{"compound": "ZrNbNi₂Si₄", "space_group": "No. 99", "method": "revTPSS", "calculated energy band gap [eV]": 0.0}
{"compound": "MgMn2HgSTe3", "space_group": "Pm", "method": "MVS", "remark": "not the ground state", "net magnetic moment μ [μ_B/atom]": 1.3}
{"compound": "MoSn₄S₈Se₂", "space_group": "No. 156", "method": "r²SCAN+rVV10", "cell volume per atom [A^3/atom]": 23}
{"compound": "CrPt₅As", "space_group": "No. 123", "method": "GGA-PBEsol", "DOS within ~0.2 eV of EF [states/eV per atom]": 0.840, "spin polarization P close to the Fermi level [%]": 76.98, "largest on-site spin moment [Bohr magnetons]": 2.881, "magneto-crystalline anisotropy energy per atom (positive values indicate an easy axis) [meV per atom]": 0.527, "Ku [MJ/m³]": 5.472, "mL (most magnetic element) [Bohr magnetons]": 0.180}
{"compound": "GaAsO4", "space_group": "C2/m", "method": "RPA@r²SCAN", "enthalpy of formation [eV atom⁻¹]": -1.6, "experiment": "GaAsO4 (P3121): formation enthalpy -240.6 kcal/mol (298 K)"}
{"compound": "La₆InPb₂", "space_group": "No. 189", "method": "r²SCAN+SOC", "DOS within ~0.2 eV of EF [states/eV per atom]": 1.336}
{"compound": "Sn₃CdO₄", "space_group": "No. 38", "system": "keeping the Sn₃ZnO₄ lattice", "method": "r²SCAN+rVV10", "DOS within ~0.2 eV of EF [states/eV per atom]": 0.033}
{"compound": "ZrPd₂Sb", "space_group": "No. 194", "method": "PET-OMat-S (machine-learned potential)", "cell volume per atom [A^3/atom]": 19}
{"compound": "crystalline borazine (BNH₂)", "method": "PET-MAD-S 1.6+D3(BJ) (machine-learned potential)", "lowest optical phonon frequency at Γ (imaginary shown as negative) [cm⁻¹]": 43.68}
{"compound": "Nb₃ZnIn₂", "space_group": "No. 123", "system": "at p = 3 GPa", "method": "GGA-PBEsol", "remark": "doubtful", "DOS within ~0.2 eV of EF [states/eV per atom]": 0.420}
{"compound": "CaMg5Se6", "space_group": "C2/m", "system": "+1.6% biaxial strain in the (100) plane", "method": "HSE", "largest Se–ligand distance in the first coordination shell [Å]": 2.907, "out-of-plane strain normal to (100) [%]": -0.956}
{"compound": "LaRhGa₄Si₂", "space_group": "No. 123", "system": "keeping the LaRhAl₄Si₂ lattice", "method": "HSE", "calculated energy band gap [eV]": 0.0}
{"compound": "RuCl₂F₆", "space_group": "No. 148", "method": "rev-vdW-DF2", "cell volume per atom [A^3/atom]": 17}
{"compound": "Mo₂CoPtAl₈", "space_group": "No. 146", "system": "ε_biax = -4.5% in the (101̄0) plane", "method": "vdW-DF-cx", "DOS within ~0.4 eV of EF [states/eV per atom]": 0.391}
{"compound": "Al₄NP₂Sb", "space_group": "No. 1", "method": "AM05", "remark": "doubtful: it includes the strain energy of another functional's geometry", "enthalpy of formation [eV atom⁻¹]": -0.4}
{"compound": "Ta3FeNi", "space_group": "Cmme", "method": "GGA-PBEsol", "calculated energy band gap [eV]": 0.0}
{"compound": "Hf₄Pt₃Co", "space_group": "No. 6", "method": "r²SCAN", "Debye temperature ΘD from the average sound velocity [K]": 228.3}
{"compound": "Sn₄Se₃Te", "space_group": "No. 65", "system": "ε_biax = -2.4% in the (010) plane", "method": "mBEEF", "cell volume per atom [A^3/atom]": 27}
{"compound": "2H-BaNiO3", "space_group": "P63/mmc", "system": "+1% biaxial strain in the (0001) plane", "method": "GGA-PBEsol", "cell volume per atom [A^3/atom]": 13, "experiment": "unstrained BaNiO3 (P63/mmc): volume 13.20 Å³/atom (diffraction)"}
{"compound": "NbNiAs", "space_group": "No. 189", "method": "r²SCAN", "C33 [GPa]": 237.8, "C44 [GPa]": 88.26, "νH": 0.344, "polycrystalline P-wave velocity [km s⁻¹]": 5.719, "transverse wave speed cT in a polycrystalline solid [km s⁻¹]": 2.792, "Debye temperature ΘD from the average sound velocity [K]": 385.8}
{"compound": "Cu₂HgSnSe₂S₂", "space_group": "No. 42", "system": "ε_biax = +1.6% in the (001) plane", "method": "r²SCAN", "a [Å]": 8.218, "lattice constant b [Å]": 8.228, "lattice constant c [Å]": 10.99, "theoretical density [g/cm3]": 5.977, "mean nearest-neighbour distance [Å]": 2.404, "shortest Cu–neighbor distance in the first coordination shell [Å]": 2.314}
{"compound": "LaMn₂In₂B", "space_group": "No. 123", "method": "LAK", "calculated energy band gap [eV]": 0.0}
{"compound": "Sr₂Se₃", "space_group": "No. 2", "method": "HSE", "Debye temperature ΘD from the average sound velocity [K]": 208.5}
{"compound": "CaGeS2O8", "space_group": "R-3m", "method": "DFT-LDA", "remark": "doubtful", "effective mass of electrons [m_0]": 1.36}
{"compound": "SrCuMnGe₂", "space_group": "No. 119", "method": "GGA-PBEsol", "lowest optical phonon frequency at Γ (imaginary shown as negative) [cm⁻¹]": 79.44}
{"compound": "TaC", "space_group": "P-62m", "method": "PET-MAD-S 1.6 (machine-learned potential)", "enthalpy of formation [eV atom⁻¹]": -0.3, "experiment": "TaC (Fm-3m): formation enthalpy -34 kcal/mol, or -0.737 eV/atom (298 K)"}
{"compound": "TaAgCu", "space_group": "No. 129", "system": "-1.5% strain applied along the [100] axis", "method": "GGA-PBEsol", "DOS within ~0.2 eV of EF [states/eV per atom]": 0.402, "E(ε) − E(0) [meV per atom]": 2.157, "axial stress under uniaxial loading (tensile positive) [GPa]": -3.152}
{"compound": "CaAgAs₂", "space_group": "No. 129", "method": "PET-MAD-S 1.6 (machine-learned potential)", "remark": "doubtful: it relaxed to a cell whose proportions differ from the given one's by over 8%", "cell volume per atom [A^3/atom]": 22}
{"compound": "Ir₄Rh₅Ni", "space_group": "No. 123", "method": "BEEF-vdW", "DOS within ~0.2 eV of EF [states/eV per atom]": 1.291}
{"compound": "tantalum monophosphide", "space_group": "No. 109", "system": "+0.8% strain applied along the [110] axis", "method": "GGA-PBEsol", "cell volume per atom [A^3/atom]": 16}
{"compound": "Cs₂YScSe₄", "space_group": "No. 164", "system": "ε_biax = +3.6% in the (112̄0) plane", "method": "r²SCAN", "calculated energy band gap [eV]": 1.8}
{"compound": "Hf₄PbC₂As", "space_group": "No. 187", "method": "PET-OMat-S (machine-learned potential)", "compression modulus [GPa]": 143}